* cristobalite-type BPO4 (I-4): r2SCAN0 ΔH$_f$ -2.6 eV/atom
* NbIr (P4/mmm): BEEF-vdW B$_0$ 251 GPa [experiment: bulk modulus 301 GPa (CuAu type)]
* Sb2O5 (C2/c): r2SCANh volume 11 Å3/atom [experiment: volume 11.37 Å³/atom (diffraction)]
* Sc$_2$Al (P6$_3$/mmc, No. 194): DFT-r2SCAN a 4.889 Å, c 6.165 Å [experiment: a = 4.888, c = 6.166 Å (Ni2In type, powder, X-ray diffraction)]